First-principles data

GGA-PBE gives α-iron tetraphosphide (space group P21/c, monoclinic) a cell volume per atom of 14.5 A^3/atom. Experimentally, FeP4 (C2221) has a volume of 14.13 Å³/atom (diffraction).